{"formula": "3C-SiC", "xc": "PBE0", "ΘD [K]": 1191, "expt.": "Debye temperature = 1200 K (3C, quoted as acoustic-phonon Debye temperature, approximate)"}
{"formula": "Magnéli phase Ti4O7", "xc": "revPBE", "a [Å]": 5.662, "cell length b [Å]": 7.001, "unit cell dimension c [Å]": 7.216, "α [degrees]": 64.19, "angle between the a and c axes [degrees]": 70.98, "interaxial angle gamma [degrees]": 74.96, "expt.": "a = 5.593 Å (X-ray diffraction, on the paper's own axes)"}